Calculated properties

ScGe2SbTe5 (#156)
functional: rev-vdW-DF2
energy of formation: -0.42 eV per atom

scandium indium gallium oxide ScInGa2O6 (#146)
functional: GGA-PBEsol
lowest optical phonon at the zone centre (negative if imaginary): 149.5 cm⁻¹

ordered InP0.5Sb0.5 (#160), under 8 GPa
functional: r²SCAN
remark: without LO-TO splitting
top optical phonon: 340 cm⁻¹

ZnSe (Fm-3m)
functional: rev-vdW-DF2
volume: 19.3 Å³ per atom
observed: ZnSe (F-43m): volume 22.55 Å³/atom (diffraction)

wurtzite indium antimonide
functional: LDA
volume: 34.0 Å³ per atom
observed: InSb (F-43m): volume 33.85 Å³/atom (diffraction)

PtNi (R-3m)
functional: SevenNet-0 (machine-learned potential)
energy of formation: -0.03 eV per atom
observed: PtNi (P4/mmm): formation enthalpy -19 kJ/mol, or -0.096 eV/atom (298 K, calorimetry)

lanthanum scandium aluminum oxide LaScAl2O6 (#225)
functional: r²SCAN
hole mass (harmonic mean over directions): 0.735 m_e

Ge2Ga2S5 (#164)
functional: rev-vdW-DF2
lattice constant a: 3.659 Å
lattice constant c: 15.00 Å
density: 4.249 g/cm³
mean distance to the nearest neighbour: 2.525 Å

ordered Sn0.0625Ge0.0625Si0.875 (#111)
functional: PET-OMat-S (machine-learned potential)
volume: 21.4 Å³ per atom

GaY2BN4 (P3m1)
functional: GGA-PBEsol
mean electron mass: 0.21 electron masses

B2 ScMg (#221)
functional: GGA-PBEsol
density of states within about 0.2 eV of the Fermi level: 1.236 states/eV per atom
mean Fermi velocity: 3.171 10⁵ m/s
shear modulus (Hill average): 30.54 GPa
Young's modulus (Hill average): 76.69 GPa
elastic constant C11: 67.99 GPa
elastic constant C12: 44.48 GPa

PdPb2 intermetallic (#140), under 1 GPa
functional: GGA-PBE
density of states within about 0.2 eV of the Fermi level: 0.482 states/eV per atom

Sn2SiGeTe8 (#44)
functional: SCAN
remark: doubtful: it includes the strain energy of another functional's geometry
energy of formation: 0.16 eV per atom

hafnium vanadium oxide HfV3O8 (#6)
functional: HSE06
net moment: 0.25 μB per atom

RuAl2 (I4/mmm), at 4 GPa
functional: MACE-MPA-0 (machine-learned potential)
volume: 13.5 Å³ per atom

indium gallium aluminum antimonide InGaAlSb3 (#156)
functional: GGA-PBEsol
bulk modulus: 49 GPa